Task: estimate the GGA-PBEsol result for TaAsSe (Pbcm) (remark: without LO-TO splitting).
Answer: maximum zone-center phonon frequency (no LO-TO splitting) 304 cm⁻¹

Q: What does r²SCAN give for CaS3 (Aea2) (remark: without LO-TO splitting)?
A: The maximum zone-center phonon frequency (no LO-TO splitting) is 494 cm⁻¹.

Q: What does GGA-PBEsol give for SnHgCuNaSe4 (I-4) (+2.4% biaxial strain parallel to (110)) (remark: without LO-TO splitting)?
A: The maximum zone-center phonon frequency (no LO-TO splitting) is 211 cm⁻¹.

Q: What does r²SCAN give for SiGe (P63mc) (remark: without LO-TO splitting)?
A: The maximum zone-center phonon frequency (no LO-TO splitting) is 415 cm⁻¹.
As measured, Si0.5Ge0.5 (diamond-type random alloy, Fd-3m) has a highest zone-centre phonon of 490 cm⁻¹ (film, 300 K, Raman scattering).

Q: What does r2SCAN+D3(BJ) give for C2F6O3 (P-1) (remark: without LO-TO splitting)?
A: The maximum zone-center phonon frequency (no LO-TO splitting) is 1276 cm⁻¹.

Task: estimate the PET-MAD-S 1.6 (machine-learned potential) result for BaPdInGa intermetallic (R3m) (remark: without LO-TO splitting).
Answer: maximum zone-center phonon frequency (no LO-TO splitting) 177 cm⁻¹

Q: What does GGA-PBEsol give for lead zirconium titanium oxide (Pb3ZrTi2O9) (P4mm) (remark: doubtful: it relaxed to a cell whose proportions differ from the given one's by over 8%; without LO-TO splitting)?
A: The maximum zone-center phonon frequency (no LO-TO splitting) is 818 cm⁻¹.

Task: estimate the GGA-PBEsol result for lead germanide (PbGe) (C2/m) (under an applied pressure of 2 GPa) (remark: without LO-TO splitting).
Answer: maximum zone-center phonon frequency (no LO-TO splitting) 260 cm⁻¹

Q: What does SevenNet-l3i5 (machine-learned potential) give for Li3Ga intermetallic (Fm-3m) (remark: without LO-TO splitting)?
A: The maximum zone-center phonon frequency (no LO-TO splitting) is 383 cm⁻¹.

Q: What does GGA-PBEsol give for Cu6MgAl intermetallic (Fm-3m) (in the Pt6MgAl lattice) (remark: without LO-TO splitting)?
A: The maximum zone-center phonon frequency (no LO-TO splitting) is 247 cm⁻¹.

Task: estimate the PET-OMAD-S+D3(BJ) (machine-learned potential) result for YHBrI (P63mc) (remark: without LO-TO splitting).
Answer: maximum zone-center phonon frequency (no LO-TO splitting) 1059 cm⁻¹

Task: estimate the PET-OMAD-S (machine-learned potential) result for Li2PdIn intermetallic (F-43m) (remark: without LO-TO splitting).
Answer: maximum zone-center phonon frequency (no LO-TO splitting) 378 cm⁻¹